CHGNet 0.3.0 (machine-learned potential) gives rock salt HfN (Fm-3m) (-0.8% [111] uniaxial strain) a V/N of 11.6 A^3/atom. Experiment gives unstrained HfN (Fm-3m) a volume of 11.53 Å³/atom (diffraction).
rev-vdW-DF2 predicts that Cu1 Sn3 Sr2 (Cm) has a D(E) averaged from about 0.2 eV below to about 0.2 eV above EF of 0.490 states/eV per atom.
r2SCAN gives Ba1 F6 Sn1 (R-3m) (+2% [11-20] uniaxial strain) a lattice parameter a of 7.515 Å, a unit-cell parameter c of 7.396 Å, a theoretical density of 5.028 g/cm^3, an average nearest-neighbour interatomic distance of 2.070 Å, a minimum distance from Sn to its nearest neighbors of 1.972 Å and a first-shell Sn bond distance (max.) of 1.975 Å.
HISS predicts that Al3 As1 P1 Sb1 (P3m1) has a V/N of 23.8 A^3/atom.
PBEsol predicts that ordered IrCo2Al0.5Ga2.5 (I4/mmm) (remark: without LO-TO splitting) has a highest Γ-point phonon frequency of 348 cm⁻¹.
r2SCAN+SOC gives Hf2 N3 W1 (Immm) a D(E) averaged from about 0.2 eV below to about 0.2 eV above EF of 0.304 states/eV per atom.
PBEsol predicts that As1 Ga1 S1 Zn1 (R3m) (biaxially strained by +1.5% in the (0001) plane) has a computed VBM–CBM gap of 0.86 eV.
r2SCAN gives Ti3Sn (Pm-3m) (+1% uniaxial strain along [111]) a lattice parameter a of 4.163 Å, a theoretical density of 6.036 g/cm^3, an average nearest-neighbour interatomic distance of 2.932 Å, a minimum distance from Ti to its nearest neighbors of 2.932 Å, a first-shell Ti bond distance (max.) of 2.955 Å and a ⟨ε⊥⟩ of -0.174 %. Experiment gives unstrained Ti3Sn (P63/mmc) a density of 6 g/cm³.
r2SCAN predicts that RbPbSbBr6 (P312) (remark: doubtful) has a hole effective mass (harmonic mean over directions) of 3.107 m_e.
PBEsol gives Cd1 Pb4 Se4 Te1 (I4/m) a computed minimum direct energy gap of 0.701 eV.
PET-OMat-S (machine-learned potential) predicts that V3 W1 (Cmcm) has a V/N of 14.1 A^3/atom.
HSE06 predicts that Cd1 Pd1 Rh1 Sc1 (F-43m) (at the lattice parameters of ScRhNiCd) (remark: without LO-TO splitting) has a highest Γ-point phonon frequency of 236 cm⁻¹.